DFT results

According to BEEF-vdW, CaC4O4 (I41/amd) has a theoretical bandgap of 3.90 eV.

According to HSE06+D3(BJ), 2H-VSe2 has a theoretical bandgap of 0.49 eV.

According to optB86b-vdW, TiNbB2 (Pm) has a theoretical bandgap of 0.00 eV.

At the MGGAC level, Ga3As2Sb (Cm) shows a theoretical bandgap of 0.92 eV.

At the HSE06 level, CaLa2Mg (P4mm) shows a theoretical bandgap of 0.00 eV.

At the HSE06 level, NbCdGa2 (P4/mmm) shows a theoretical bandgap of 0.00 eV.

According to HSE06, ordered Ge0.75Si0.25O2 (Pmmm) has a theoretical bandgap of 4.38 eV.

According to PBEsol, KLaF4 (P4/mmm) (in the unit cell of RbLaF4) has a theoretical bandgap of 6.40 eV.

At the MS-B86bl level, SrAuCuGe2 (I-4m2) shows a theoretical bandgap of 0.00 eV.

According to r2SCAN, Hf4AlSnC2 (P-6m2) has a theoretical bandgap of 0.00 eV.

According to r²SCAN+D3(BJ), K2NaLiSSe (Pmm2) has a theoretical bandgap of 3.23 eV.

According to HSE06, TiIrCu (Cmcm) (at 2.5 gigapascals) has a theoretical bandgap of 0.00 eV.

At the LAK level, Sr2NCl (R-3m) shows a theoretical bandgap of 2.25 eV.

At the PBEsol level, Ti3Mo2Ge3C8 (P3m1) shows a theoretical bandgap of 0.00 eV.

At the vdW-DF-C09 level, KMg4Sb3 (R-3m) shows a theoretical bandgap of 0.72 eV.

At the PBEsol level, YRhH6 (R-3m) (in the unit cell of LaRhH6) shows a theoretical bandgap of 1.18 eV.

At the optPBE-vdW level, ScN (P42/mnm) shows a theoretical bandgap of 2.07 eV. In the lab, ScN (Fm-3m) shows a band gap of 0.9 eV.

At the HSE06 level, W3Zn (Pm-3n) shows a theoretical bandgap of 0.00 eV.

According to CAM-B3LYP, ordered Al1.5In0.5S3 (Cm) has a theoretical bandgap of 6.21 eV.

At the HSEsol level, 1T-ZrTe2 (P-3m1) (uniaxially strained by +1% along [11-20]) shows a theoretical bandgap of 0.00 eV.

According to r2SCAN, TaNb2AlB8 (P6/mmm) has a theoretical bandgap of 0.00 eV.

At the B3PW91 level, tetragonal AgInS2 shows a theoretical bandgap of 1.75 eV. Experiment gives it a band gap of 1.86 eV (300 K, polarized electroreflectance).

At the HSE06 level, BaSrScAsO6 (F-43m) shows a theoretical bandgap of 5.00 eV.

At the LAK level, Pt2P3N (P21) shows a theoretical bandgap of 0.53 eV.